[B3LYP] Al4Se3SCl4 (P3m1): computed bandgap = 5.1 eV
[rVV10] SiSbSe₃ (R3̄): elastic tensor component C44 = 9.94 GPa, highest Γ-point phonon frequency of the simulation cell = 509.3 cm-1, ν (Hill average) = 0.292
[DFT-r2SCAN] Cu5Al (P-62m): computed bandgap = 0.0 eV
[DFT (LDA)] Zn₂MgO₃ (Cc) (remark: doubtful: it includes the strain energy of another functional's geometry): formation energy per atom = -2.1 eV atom⁻¹
[DFT-PBEsol] Zn₂KRbP₂ (P3̄m1): elastic tensor component C13 = 10.69 GPa, elastic tensor component C33 = 53.29 GPa, elastic tensor component C44 = 17.47 GPa, ν (Hill average) = 0.215, v_L (polycrystal) = 4.675 km/s, S-wave velocity of the polycrystalline material = 2.816 km/s
[TASK] HgRbCsO₂ (I4mm) (remark: doubtful): hole conductivity effective mass (directional harmonic mean) = 2.308 m_e
[DFT (LDA)] RuPt (Pmma): atomic volume = 14 A^3/atom
[DFT-PBEsol] La2Pd2PBiO2 (P4mm), at 10 GPa: near-Fermi-level density of states (DOS, window half-width ≈ 0.2 eV) = 0.418 states/eV per atom
[HSE12s] RhZr (Pm-3m) (remark: without LO-TO splitting): top zone-centre optical mode = 152 cm-1
[sX-LDA] CuNiBa₂As₂ (P6̄m2): near-Fermi-level density of states (DOS, window half-width ≈ 0.2 eV) = 0.200 states/eV per atom
[DFT-r2SCAN] Nb₃Si₂ (P4/mbm): formation energy per atom = -0.7 eV atom⁻¹
[r2SCAN+D3(BJ)] Bi₃YSe₄F₄ (P3m1): effective mass of electrons = 0.41 m_e
[DFT-r2SCAN] In₆PSb₅ (C222), pressure: 1 GPa (remark: without LO-TO splitting): top zone-centre optical mode = 294 cm-1
[optB86b-vdW+U] Pb₆SiO₈ (F4̄3m): computed smallest valence-to-conduction band gap at the same k-point = 2.311 eV
[DFT-HSE06] TlPF₆ (R3̄): atomic volume = 16 A^3/atom; vs lab value: TlPF6 (Pa-3): volume 15.64 Å³/atom (diffraction)
[DFT-HSE06] CuMo (Pmma), in the MoPt lattice: computed bandgap = 0.0 eV